Task: estimate the RPBE result for the (1 1 2) surface of La5In3O (space group I4/mcm).
Answer: adsorption energy of N by RPBE -2.15 eV

Task: estimate the DFT-r2SCAN result for the (0001) surface of CoRh3 (space group P63/mmc).
Answer: surface energy 2.13 J/m2

Experiment gives MnGeO3 (Pbca) a volume of 12.20 Å³/atom (diffraction).
Task: estimate the r2SCAN+U+rVV10 result for ilmenite-type MnGeO3 (space group R-3).
Answer: volume 10.4 Å³/atom

Task: estimate the DFT-r2SCAN result for Y2GeWO8 (space group I-4m2).
Answer: formation energy -2.89 eV/atom

Task: estimate the r2SCAN+rVV10 result for GeSi5 (space group Pbam).
Answer: shear modulus 61 GPa and Young's modulus 149 GPa

Q: What does DFT-r2SCAN give for the (0 1 0) surface of Ag24RuSb7O32 (space group C2) (remark: may be polar)?
A: The surface energy is 0.79 J/m2.

Task: estimate the RPBE result for the (2 1 1) surface of LaPd6ThSe4S4 (space group P23).
Answer: adsorption energy of CO by RPBE -0.99 eV

Q: What does DFT-r2SCAN give for PmAlO3 (space group P6_3/mmc)?
A: The formation energy is -3.40 eV/atom.

Task: estimate the r2SCAN, against HSE06's band edges result for Sb_S in zinc-blende ZnS.
Answer: defect's deepest level, from the nearer band edge 1.64 eV and height of Sb's acceptor level above the valence-band top 1.64 eV

Q: What does DFT-r2SCAN give for BaLaHf2N4 (space group P4mm)?
A: The calculated band gap is 0.00 eV.

Task: estimate the HSE06+D3 result for CuIn4SbF20 (space group P-1) (remark: the magnetic order is undecided).
Answer: largest atomic moment 1.33 μB, magnetisation 0.06 T and lead of parallel spins over the best other order 0.0 meV per magnetic atom

Task: estimate the DFT-r2SCAN result for Li4Zn3S5 (space group I-4m2).
Answer: calculated band gap 2.78 eV